cubic Ga3Ge (gallium germanide) (Pm-3m, No. 221) / LDA (remark: doubtful: it includes the strain energy of another functional's geometry) / energy of formation 0.2 eV per atom
CoClBr, sheet / GGA-PBE (remark: doubtful) / work function 5.6 eV
hexagonal Pd3Sn intermetallic (P-6m2, No. 187), (0001) biaxial strain, ε∥ = +2.4%, ε⊥ = 0 / SevenNet-0 (machine-learned potential) / energy relative to the unstrained cell 12.98 meV/atom / mean in-plane stress, positive in tension 4.648 GPa
Ga (Cmce), -1% uniaxial strain along [010] / GGA-PBEsol / volume 19 Å³ per atom [measured: unstrained Ga (Cmce): volume = 19.59 Å³/atom (diffraction)]
rock salt zirconium nitride (Fm-3m, No. 225) / GGA-PBEsol / bulk modulus 272 GPa [measured: bulk modulus = 248 GPa]
cubic Mg3Fe3As4 (magnesium iron arsenide) (P-43m, No. 215) / PET-OMat-S (machine-learned potential) (remark: not the ground state) / lowest optical phonon at the zone centre (negative if imaginary) 84.34 cm⁻¹
YScGa4Al2N8 (I-4m2) / GGA-PBE / hole mass (harmonic mean over directions) 1.520 m_e
orthorhombic SnPbHf2O6 (tin lead hafnium oxide) (Amm2, No. 38), biaxially strained by +2% in the (010) plane / r²SCAN / lattice constant a 8.330 Å / lattice constant b 5.745 Å / lattice constant c 6.062 Å / density 8.916 g/cm³ / mean distance to the nearest neighbour 2.080 Å / shortest distance from Sn to its first shell of neighbours 2.160 Å
trigonal Au3Bi3In2Sn intermetallic (P3m1, No. 156) / r²SCAN+rVV10 / calculated band gap 0.0 eV
monoclinic Y2AlBN4 (Cm, No. 8), at 2.5 GPa / GLLB-SC / hole mass (harmonic mean over directions) 1.961 m_e
trigonal WMoS3Se (P3m1, No. 156) / rev-vdW-DF2 / hole mass (harmonic mean over directions) 0.711 m_e
CuAu-type In0.5Ga0.5As, at 4.5 GPa / PET-MAD-S 1.6 (machine-learned potential) / volume 24 Å³ per atom